Q: What does PBEsol give for YAgCs2Cl6 in Fm-3m ((001) plane strained biaxially by +2%, remaining dimensions unchanged) (remark: without LO-TO splitting)?
A: The highest phonon wavenumber at q = 0 (without LO–TO splitting) is 280 cm⁻¹.

Task: estimate the PBEsol result for B1 yttrium antimonide (at the lattice parameters of YBi) (remark: without LO-TO splitting).
Answer: highest phonon wavenumber at q = 0 (without LO–TO splitting) 150 cm⁻¹

Q: What does MACE-MPA-0 (machine-learned potential) give for GaB6P7 in R3m (remark: without LO-TO splitting)?
A: The highest phonon wavenumber at q = 0 (without LO–TO splitting) is 611 cm⁻¹.

Task: estimate the PBE result for CuAgO in Cmme (remark: without LO-TO splitting).
Answer: highest phonon wavenumber at q = 0 (without LO–TO splitting) 652 cm⁻¹

Q: What does PBEsol give for Ge3Si in C2/m (-3% biaxial strain in the (001) plane) (remark: without LO-TO splitting)?
A: The highest phonon wavenumber at q = 0 (without LO–TO splitting) is 488 cm⁻¹.

Q: What does PBE+D3(BJ) give for ordered WSe0.25S1.75 in R3m (+1% isotropic strain within the (0001) plane) (remark: without LO-TO splitting)?
A: The highest phonon wavenumber at q = 0 (without LO–TO splitting) is 422 cm⁻¹.

Task: estimate the MACE-MPA-0 (machine-learned potential) result for Pb2AlNbO6 in P4/mmm (remark: without LO-TO splitting).
Answer: highest phonon wavenumber at q = 0 (without LO–TO splitting) 655 cm⁻¹

Q: What does PET-OMat-S (machine-learned potential) give for Al2PAs in R3m (remark: without LO-TO splitting)?
A: The highest phonon wavenumber at q = 0 (without LO–TO splitting) is 408 cm⁻¹.

Q: What does PBE give for sulvanite-type Cu3TaS4 in P-43m (remark: without LO-TO splitting)?
A: The highest phonon wavenumber at q = 0 (without LO–TO splitting) is 405 cm⁻¹.
Experimentally, Cu3TaS4 (P-43m) has a highest zone-centre phonon of 413 cm⁻¹ (nanostructure, Raman).

Q: What does r²SCAN give for CaF2-type cobalt disilicide (+2.4% isotropic strain within the (001) plane) (remark: without LO-TO splitting)?
A: The highest phonon wavenumber at q = 0 (without LO–TO splitting) is 367 cm⁻¹.

Q: What does AM05 give for SnSi7 in P-43m (-1% biaxial strain in the (001) plane) (remark: without LO-TO splitting)?
A: The highest phonon wavenumber at q = 0 (without LO–TO splitting) is 480 cm⁻¹.

Task: estimate the PBEsol result for SnPb3SeTe3 in P4/mmm (remark: without LO-TO splitting).
Answer: highest phonon wavenumber at q = 0 (without LO–TO splitting) 118 cm⁻¹

Task: estimate the PBE result for Cd4YSbO4 in P4/mmm (at 7.5 gigapascals) (remark: without LO-TO splitting).
Answer: highest phonon wavenumber at q = 0 (without LO–TO splitting) 462 cm⁻¹

Q: What does PET-OMAD-S (machine-learned potential) give for Al2In in P-3m1 (remark: without LO-TO splitting)?
A: The highest phonon wavenumber at q = 0 (without LO–TO splitting) is 323 cm⁻¹.

Q: What does PBEsol give for NiCo2Si6 in I4/mmm (remark: without LO-TO splitting)?
A: The highest phonon wavenumber at q = 0 (without LO–TO splitting) is 414 cm⁻¹.

Q: What does PET-OMAD-S (machine-learned potential) give for ordered CdS0.25Se0.5Te0.25 in Cm (remark: without LO-TO splitting)?
A: The highest phonon wavenumber at q = 0 (without LO–TO splitting) is 264 cm⁻¹.